Q: What does GGA-PBEsol give for zircon-type YVO₄?
A: The volume per atom is 13.1 Å^3/atom.
Experiment gives it a volume of 13.28 Å³/atom (diffraction).

Task: estimate the GGA-PBEsol result for hexagonal diamond Si (No. 194).
Answer: polycrystalline shear modulus in the Voigt-Reuss-Hill approximation 60.68 GPa, E_VRH 149.8 GPa, C11 185.7 GPa, C12 54.00 GPa and C13 38.79 GPa
In experiments on Si (Fd-3m), the shear modulus is 66.6 GPa (isotropic aggregate from single-crystal elastic constants). In experiments on Si (phase not stated), the Young's modulus is 164 GPa (polycrystal, indentation modulus, as-grown fluidized-bed granules, nanoindentation).

Task: estimate the MACE-MPA-0 (machine-learned potential) result for LiRhO2 (R-3m).
Answer: lowest zone-centre optic mode frequency (negative when imaginary) -119.0 cm-1

Task: estimate the GGA-PBEsol result for alpha-MoB₂ (remark: without LO-TO splitting).
Answer: highest Γ-point phonon frequency 848 cm-1